Simulation summary

InZr3N4 (Pm-3m) / DFT-PBE (remark: without LO-TO splitting) / top zone-centre optical mode: 438 cm^-1
α-SnO / DFT (LDA) (remark: without LO-TO splitting) / top zone-centre optical mode: 471 cm^-1
Ga3Sc2InN6 (P3m1) / PET-OMat-S+D3(BJ) (machine-learned potential) (remark: without LO-TO splitting) / top zone-centre optical mode: 668 cm^-1
AlCd2Ni (Pm) / MACE-MPA-0 (machine-learned potential) (remark: without LO-TO splitting) / top zone-centre optical mode: 286 cm^-1
PbSnSSe (Pm) / DFT (LDA) (remark: without LO-TO splitting) / top zone-centre optical mode: 252 cm^-1
AlRuMnTa (F-43m) / SevenNet-0 (machine-learned potential) (remark: without LO-TO splitting) / top zone-centre optical mode: 305 cm^-1
SnPtS2Se2 (Pm), at 4 GPa / PBE+D3(BJ) (remark: without LO-TO splitting) / top zone-centre optical mode: 320 cm^-1
CoMnB2 (I-4m2) / PET-OMat-S (machine-learned potential) (remark: without LO-TO splitting) / top zone-centre optical mode: 738 cm^-1
Al2Ga3InP6 (P-4m2) / DFT-PBEsol (remark: without LO-TO splitting) / top zone-centre optical mode: 457 cm^-1
rutile TiO2, -0.75% equibiaxial strain in (001) / DFT-PBE (remark: without LO-TO splitting) / top zone-centre optical mode: 793 cm^-1; vs experiment: unstrained TiO2 (rutile, P42/mnm): highest zone-centre phonon = 826 cm⁻¹ (Raman)
SiGe (Pmma) / DFT-PBE (remark: without LO-TO splitting) / top zone-centre optical mode: 467 cm^-1; vs experiment: Si0.5Ge0.5 (diamond-type random alloy, Fd-3m): highest zone-centre phonon = 490 cm⁻¹ (film, 300 K, Raman scattering)
Al2YLaO6 (Fm-3m) / MACE-MPA-0 (machine-learned potential) (remark: without LO-TO splitting) / top zone-centre optical mode: 793 cm^-1